Simulation summary

ZrMnPt2 (Pmmm) by LDA (remark: not the ground state; doubtful: it includes the strain energy of another functional's geometry) → E_f -0.68 eV atom⁻¹
TaNiB (Cmcm), under an applied pressure of 8 GPa by PBEsol+DMFT → maximum dynamically screened moment of a d shell in the paramagnetic state 0.060 μ_B, largest instantaneous d-shell magnetic moment 1.040 μ_B, m*/m_band 1.181
Hf5C3P2 (R-3m) by SOGGA → density of electronic states g(E) within roughly 0.2 eV on either side of the Fermi level 0.329 states/eV per atom
BaLi4GeSi2 (P4/mmm) by r2SCAN → density of electronic states g(E) within roughly 0.2 eV on either side of the Fermi level 0.525 states/eV per atom
ZrRuCoIn (F-43m) by PBEsol → C44 92.06 GPa, Poisson's ratio (Voigt–Reuss–Hill average) 0.298, speed of sound (longitudinal, polycrystalline) 5.559 km/s, v_t (polycrystal) 2.983 km/s, Debye temperature from elastic constants 396.5 K
W2CrTe4Se2 (P3m1), AFM, alternating (0001) planes by HSE06 → magnetic moment 0.00 μB per atom
C5FeO5 (C2/c) by LDA+U (remark: doubtful) → hole effective mass (harmonic mean over directions) 6.047 m_0
LaBiIn2O6 (Pmn2_1), biaxial ε_∥ = +1%, (010) plane by HSE06 → lowest photon energy hν with α ≥ 10 μm⁻¹ 4.484 eV, R(589 nm) 15.98 %, real refractive index (589 nm) 2.332, extinction coefficient at 589 nm 0.000, real refractive index (193 nm) 2.522, extinction coefficient at 193 nm 1.270
Ta2Mo5 (C2/m) by r2SCAN+rVV10 → density of electronic states g(E) within roughly 0.2 eV on either side of the Fermi level 0.474 states/eV per atom
Pt7Ni5 (Pmm2), biaxial ε_∥ = +2%, (010) plane by PBEsol+DMFT → maximum dynamically screened moment of a d shell in the paramagnetic state 0.557 μ_B, largest instantaneous d-shell magnetic moment 1.062 μ_B, m*/m_band 1.837
CO2-III (Cmce), biaxial ε_∥ = +1.5%, (010) plane by PBEsol+D3 (remark: doubtful: the cell isn't fully relaxed) → strain-induced change in total energy 0.407 meV per atom, mean biaxial stress (tension positive) 0.211 GPa
InGa2 (I4/mmm) by PBEsol → density of electronic states g(E) within roughly 0.2 eV on either side of the Fermi level 0.413 states/eV per atom, mean Fermi speed 13.45 10⁵ m/s, C11 50.79 GPa, C12 50.92 GPa, C13 54.29 GPa, C33 56.74 GPa
Li3NbO4 (I-43m) by LDA → calculated smallest direct gap 4.119 eV
CoPt5Zn4 (P4/mmm), biaxial ε_∥ = +0.5%, (001) plane by PBEsol → average volume per atom 13.8 Å3/atom
WS3 (P-421m) by PBEsol → density of electronic states g(E) within roughly 0.4 eV on either side of the Fermi level 0.530 states/eV per atom
Nb3Cr5C4 (P4mm), spins alternating (110) planes by optPBE-vdW → calculated energy gap 0.00 eV
HfMn2Zn3 (P4/mmm) by PET-OMat-S (machine-learned potential) (remark: not the ground state) → bulk modulus B 96 GPa
KLaSn2O6 (P4/mmm) by r2SCAN → E_f -2.41 eV atom⁻¹
Al5SiS4 (I4/m), under an applied pressure of 12 GPa by HSEsol → density of electronic states g(E) within roughly 0.2 eV on either side of the Fermi level 0.222 states/eV per atom
α-Sr2CrO4 (I4/mmm) by r2SCAN → ρ_calc 5.336 g cm⁻³, nearest-neighbor distance averaged over all atoms 2.091 angstrom, a-axis lattice constant 3.785 angstrom, c lattice constant 12.65 angstrom, ⟨d⟩ from the Cr site to its 6 NNs 1.923 angstrom [observed: a = 3.819, c = 12.505 Å (powder XRD)]
C4H6N2O4 (P-1), at 3 GPa by r2SCAN+D3(BJ) (remark: doubtful) → hole effective mass (harmonic mean over directions) 2.992 m_0
BeHg3STe3 (Pmm2) by r2SCAN → average volume per atom 29.2 Å3/atom
NiFe6Ge6 (Immm) by MACE-MPA-0 (machine-learned potential) → average volume per atom 13.4 Å3/atom
Pb6SiO8 (F-43m) by mBJ → calculated smallest direct gap 3.515 eV